Computed values

1. ScTeCl in Pmmn: r2SCAN+D3(BJ) volume per atom 29 A^3/atom
2. Co2In3MnS8 in #166: PBEsol volume per atom 19 A^3/atom
3. copper(II) carbodiimide (CuCN2) in #166, uniaxial strain ε = -1.5% along [0001]: r2SCAN a 3.184 angstrom, length of lattice vector c 13.75 angstrom, ρ 4.273 g/cc, mean nearest-neighbour distance 1.454 angstrom, min. N–1NN distance 1.231 angstrom, maximum distance from N to its first-shell neighbors 1.231 angstrom
4. Bi2Si2O7 in C2/m, -0.5% biaxial strain in the (001) plane: DD-r2SCANH computed lowest direct band-gap energy E_dir 4.432 eV
5. C3H6Cl6Si3 in #2: r2SCAN+D3(BJ) harmonic mean of the directional hole effective masses 2.870 mₑ
6. C6H18Si2Po in #15: PET-MAD-S 1.6+D3(BJ) (machine-learned potential) modulus of rigidity (Hill average) 4.19 GPa, Hill-averaged Young's modulus 10.67 GPa, Poisson's ratio from the Hill-averaged bulk and shear moduli 0.272
7. CsAgZnSe2 in Cmme: PBEsol average electron effective mass 0.25 mₑ
8. TiTaFeCo in #216, biaxially strained by -3% in the (001) plane: LDA magnetization M 0.1 μB/atom
9. 2H-WSSe in #186: rev-vdW-DF2 computed band gap 0.9 eV; vs experiment: WSSe (P3m1): optical gap = 1.89 eV (film, 1 layer, 4 K, reflectance contrast and photoluminescence)
10. Pd3Fe7 in #12, AFM, alternating (010) planes: r2SCAN+rVV10 magnetization M 0.0 μB/atom
11. IrSbTe in #14: PET-MAD-S 1.6 (machine-learned potential) modulus of rigidity (Hill average) 67.60 GPa, Hill-averaged Young's modulus 169.3 GPa, Poisson's ratio from the Hill-averaged bulk and shear moduli 0.252, polycrystalline longitudinal elastic wave velocity vl 4.419 km/s, polycrystalline transverse sound velocity 2.544 km/s, ΘD (elastic) 294.1 K
12. HgTa2O6 in #136: HSE06 heat of formation -2.3 eV per atom